CuMnP2Sr [P3m1, no. 156]
functional: DFT-r2SCAN
computed band gap: 0.00 eV

Be2FeN2 [P-3m1, no. 164]
functional: DFT-HSE06
computed band gap: 1.70 eV

Hf4O9Sr [I-4, no. 82]
functional: DFT-HSE06
computed band gap: 5.73 eV

oldhamite (calcium monosulfide)
functional: HSEsol
computed band gap: 3.24 eV
expt.: band gap = 4.5 eV

NiO9Ru2Sr3 [C2/c, no. 15]
functional: DFT-r2SCAN
computed band gap: 1.09 eV

indium monoiodide [Cmcm, no. 63]
functional: DD-r²SCANH with spin-orbit coupling
computed band gap: 1.93 eV

CuLuPbS3 [Cmcm, no. 63]
functional: DFT-HSE06
computed band gap: 2.31 eV

ZrCu [P4/nmm]
functional: DFT-r2SCAN
computed band gap: 0.00 eV

Se3Tl2Zr [P2_1/m, no. 11]
functional: DFT-HSE06
computed band gap: 0.84 eV

RaBaTe2 [P4/mmm]
functional: HSEsol
computed band gap: 1.51 eV

Ba2HfSnO6 [Fm-3m]
functional: DFT-PBE
computed band gap: 3.73 eV

lead(II) disulfate [C2/c, no. 15]
functional: r²SCANh
computed band gap: 5.99 eV